Calculated properties

Calculations on tetragonal AgScF4 [P4/mmm, no. 123] (under 16 GPa pressure) with GW (G₀W₀@LDA) yield a calculated band gap E_g of 4.81 eV.

Calculations on SrVGeO5 [C2/c] with PBE+U yield a formation energy of -2.67 eV/atom.

Calculations on Sr2ZrVO6 [P4/mmm] (+4.5% biaxial strain in the (001) plane) with WC (remark: doubtful: it includes the strain energy of another functional's geometry) yield a strain-induced change in total energy of 79.04 meV atom⁻¹.

With PBE+U, we obtain for AgCoHf2F11 [C2/m] a unit-cell parameter a of 9.271 Å, a cell length b of 6.932 Å, a c lattice constant of 7.773 Å and a ∠(a, c) of the conventional cell of 115.2 °.

With PBE+D3(BJ), we obtain for W3PtS2Se6 [P3m1] (+6.75% shear strain between [1-100] and [0001]) a near-Fermi-level density of states (DOS, window half-width ≈ 0.4 eV) of 0.231 states/eV per atom, a strain-induced change in total energy of 3.646 meV atom⁻¹ and a τ of -0.034 GPa.

Calculations on rhombohedral K2Mg3Ga3 [R3m, no. 160] with PBE+D3 yield a near-Fermi-level density of states (DOS, window half-width ≈ 0.2 eV) of 0.307 states/eV per atom.

Calculations on tetragonal ordered Sn0.5Ge0.25Si0.25 [P-4m2, no. 115] (under 1.5 GPa pressure) with GGA-PBEsol (remark: without LO-TO splitting) yield a highest-frequency Γ mode without LO–TO splitting of 345 1/cm.

Calculations on orthorhombic MnFePdNi5 [Immm, no. 71] with GGA-PBEsol yield a unit-cell parameter a of 5.057 Å, a cell length b of 5.060 Å, a c lattice constant of 7.100 Å, a ρ of 9.335 g/cc, an average nearest-neighbor distance of 2.520 Å and a distance from nickel to the closest atom in its first coordination shell of 2.520 Å.

Calculations on trigonal GaAl2PAs2 [P3m1, no. 156] ((0001) biaxial strain, ε = +2.25%) with rSCAN yield an average volume per atom of 22.8 Å³ per atom.

Calculations on monoclinic indium(II) selenide [C2/m, no. 12] with PBE0 yield a calculated minimum direct energy gap of 2.324 eV. In the lab, InSe (hexagonal layered) shows a smallest direct gap of 1.4 eV.

Calculations on a nanosheet of ordered GeSe0.5Te0.5 (biaxial strain ε_∥ = +0.5%) with rev-vdW-DF2 (remark: doubtful) yield a m_e* of 0.17 m₀.

Calculations on hexagonal ZrCo6Ge3Si3 [P-6m2, no. 187] (under 3 GPa pressure) with PET-OMAD-S (machine-learned potential) yield an average volume per atom of 12.1 Å³ per atom.

With GFN1-xTB (tight binding), we obtain for rock-salt carborundum [Fm-3m, no. 225] ((001) biaxial strain, ε = +3%) a strain-induced change in total energy of 22.77 meV atom⁻¹ and a mean in-plane stress (negative in compression) of 12.18 GPa.

With r2SCAN+D4, we obtain for monoclinic Al2Ga2P3As [Pm, no. 6] (-0.8% [100] uniaxial strain) a hole effective mass (harmonic mean over directions) of 0.333 m₀.

Calculations on AlCu [P-6m2] (-1% uniaxial strain along [1-100]) with LDA yield an average volume per atom of 12.6 Å³ per atom. Experiment gives unstrained AlCu (C2/m) a volume of 14.03 Å³/atom (diffraction).

With r²SCAN, we obtain for orthorhombic NiAuSn8 [C222, no. 21] ((001) biaxial strain, ε = +3%) (remark: doubtful) a strain-induced change in total energy of 15.18 meV atom⁻¹.

Calculations on anatase HfO2 [I41/amd] with PW91 yield an average volume per atom of 14.3 Å³ per atom. As measured, HfO2 (P21/c) has a volume of 11.53 Å³/atom (diffraction).

With LDA, we obtain for a sheet of GaSe a minimum optical phonon frequency ω_min at the Γ point (imaginary modes negative) of 54.43 1/cm.

With GW (G₀W₀@PBEsol), we obtain for diamond (carbon) (-2% [001] uniaxial strain) a calculated band gap E_g of 4.87 eV. Measurements on unstrained C (diamond, Fd-3m) find a band gap of 5.4 eV (0 K).

Calculations on tetragonal Hf2ZrTiO8 [P-4m2, no. 115] ((001) biaxial strain, ε = +1.6%) with PET-OMAD-S (machine-learned potential) yield a strain-induced change in total energy of 5.805 meV atom⁻¹ and a mean in-plane stress (negative in compression) of 4.356 GPa.

With PBEsol+U, we obtain for rhombohedral CdZnSSe [R3m, no. 160] a calculated minimum direct energy gap of 0.692 eV. Measurements on Cd0.5Zn0.5S0.5Se0.5 (wurtzite, P63mc) find a band gap of 2.45 eV (film, 300 K, optical transmission).

With r²SCAN, we obtain for body-centered cubic tantalum metal an average volume per atom of 18.2 Å³ per atom. Experimentally, Ta (Im-3m) has a volume of 18.01 Å³/atom (diffraction).

Calculations on rhombohedral ordered Sc0.5Al0.5N [R-3m, no. 166] with GGA-PBEsol yield a G_VRH of 160.2 GPa, a Hill-averaged Young's modulus of 390.9 GPa, a stiffness matrix element C11 of 474.7 GPa, a stiffness matrix element C12 of 127.6 GPa and a stiffness matrix element C13 of 95.15 GPa.

With GGA-PBE, we obtain for In4Te2SeS [Fmm2] a calculated band gap E_g of 0.00 eV.

Calculations on TiW [Cmmm] with r²SCAN yield an average volume per atom of 16.0 Å³ per atom.

With PBE0@PBE, we obtain for CdZnW2O8 [P2] (+2.4% uniaxial strain along [100]) a calculated minimum direct energy gap of 5.512 eV.

Calculations on hexagonal Y2CrMnO6 [P-6m2, no. 187] (+2.4% biaxial (10-10) strain at constant perpendicular cell length) with GGA-PBE yield a near-Fermi-level density of states (DOS, window half-width ≈ 0.2 eV) of 0.239 states/eV per atom, a spin polarization near E_F of 100 %, a maximum spin magnetic moment on a single atom of 3.639 μ_B, a strain-induced change in total energy of 15.11 meV atom⁻¹ and a mean in-plane stress (negative in compression) of 7.910 GPa.

With r²SCAN, we obtain for orthorhombic ordered Hf0.75Zr0.25Se2 [Amm2, no. 38] (remark: doubtful: it includes the strain energy of another functional's geometry) a formation energy of -1.21 eV/atom.

With SCAN, we obtain for hexagonal ordered W0.5Mo0.5N [P-6m2, no. 187] a near-Fermi-level density of states (DOS, window half-width ≈ 0.4 eV) of 0.435 states/eV per atom.

With GGA-PBE, we obtain for cubic indium(III) nitride a K_0 of 121 GPa. In the lab, InN (wurtzite, P63mc) shows a bulk modulus of 125 GPa (X-ray diffraction).

Calculations on Cd2HgS2Se [P3m1] (+0.8% biaxial strain in the (0001) plane) with PET-MAD-S 1.6 (machine-learned potential) yield an average volume per atom of 27.0 Å³ per atom.

With AM05, we obtain for orthorhombic MnFe2Pt3Ni6 [Pmm2, no. 25] a net magnetic moment μ of 1.18 Bohr magnetons per atom.